Calculated properties

Formula, Space group, System, measured, Theory, Remark, top zone-centre optical mode [cm^-1]
tetragonal Rh2Pd, "I4/mmm, No. 139", -, -, LDA, without LO-TO splitting, 233
trigonal Nb4Ta2C3, "P3m1, No. 156", -, -, SevenNet-0 (machine-learned potential), without LO-TO splitting, 597
tetragonal Sn8Au2PdNi, "I4/mmm, No. 139", -, -, MACE-MPA-0 (machine-learned potential), without LO-TO splitting, 142
trigonal Pt2Hf3SSe9, "P3m1, No. 156", "[1-100] axis strained by +1%, remaining dimensions unchanged", -, r²SCAN+rVV10, without LO-TO splitting, 303
trigonal CdSbAs, "P3m1, No. 156", -, -, PET-OMAD-S (machine-learned potential), without LO-TO splitting, 158
wurtzite cadmium telluride, "P63mc, No. 186", -, CdTe (F-43m): highest zone-centre phonon = 141 cm⁻¹ (Raman scattering), HSE, without LO-TO splitting, 141
tetragonal B2AsN, "P-4m2, No. 115", ε_biax = +1% in the (001) plane, -, rev-vdW-DF2, without LO-TO splitting, 826
orthorhombic AlIn4PAs4, "Imm2, No. 44", uniaxial strain ε = +1% along [100], -, GGA-PBEsol, without LO-TO splitting, 342
CuAgZnSiSTe3, P1, +1.6% biaxial strain in the (001) plane, -, r²SCAN, without LO-TO splitting, 420
MgV2Ga4, I4/mmm, -, -, PET-OMAD-S (machine-learned potential), without LO-TO splitting, 290
orthorhombic TaK3S2Se2, "Fmm2, No. 42", -, -, r²SCAN, without LO-TO splitting, 431
hexagonal vanadium disilicide, -, "[11-20], [1-100] shear strain component = +0.75%", -, r²SCAN, without LO-TO splitting, 429
InGaAt6, C2, -, -, rVV10, without LO-TO splitting, 143
monoclinic Hg3PbSe2Te2, "Cm, No. 8", -, -, GGA-PBEsol, without LO-TO splitting, 172
ScMnCo4, F-43m, on the lattice of YMnCo4, -, GGA-PBEsol, without LO-TO splitting, 329
hexagonal GaInO3, "P63/mmc, No. 194", at 3 GPa, -, GGA-PBEsol, without LO-TO splitting, 667